Calculated properties

As measured, GaAl3N4 (alloy, P63mc) has a band gap of 5.2 eV (film, doped, 295 K, photoluminescence). With DFT (LDA), we obtain for GaAl3N4 (space group Pmc21) (Pmc21 order with 42% unlike pairs) a calculated electronic band gap of 3.43 eV.

Experiment gives unstrained GaP0.5As0.5 (alloy, F-43m) a band gap of 2.05 eV. With DFT-PBEsol, we obtain for AsGa2P (space group No. 156) ((0001) in-plane biaxial strain of +0.8%) a calculated electronic band gap of 0.71 eV.

Calculations on BrMg2P (space group No. 160) ((11-20) in-plane biaxial strain of -1%) with HSE06@PBE yield a calculated electronic band gap of 1.13 eV.

Calculations on Al5GaP6 (space group No. 8) (uniaxially strained by -2.4% along [010]) with HSE06@PBE yield a calculated electronic band gap of 2.09 eV.

Calculations on C2GaNb (space group No. 186) ((11-20) in-plane biaxial strain of +1.5%) with HSE06@PBE yield a calculated electronic band gap of 1.01 eV.

Calculations on GeLuNbO8Si (space group No. 119) with HSE06+D3(BJ) yield a calculated electronic band gap of 4.69 eV.

Calculations on IrSb3 (space group Im-3) (-1.6% uniaxial strain along [111]) with DFT-r2SCAN yield a calculated electronic band gap of 0.35 eV.

With revTPSS, we obtain for LaNaO6TaTi (space group No. 216) a calculated electronic band gap of 0.00 eV.

Calculations on S3Sb4Te3 (space group No. 71) with DFT-PBE yield a calculated electronic band gap of 0.00 eV.

With HSEsol, we obtain for Pt4SSeTe6 (space group Pm) a calculated electronic band gap of 0.00 eV.

Experiment gives ClRb (NaCl type, Fm-3m) a band gap of 8.2 eV. With MS2, we obtain for ClRb (space group No. 194) a calculated electronic band gap of 5.14 eV.

With DFT-PBEsol, we obtain for Cr3N5TaV (space group No. 8) (+3.6% strain along the [010] axis, no transverse cell relaxation) a calculated electronic band gap of 0.00 eV.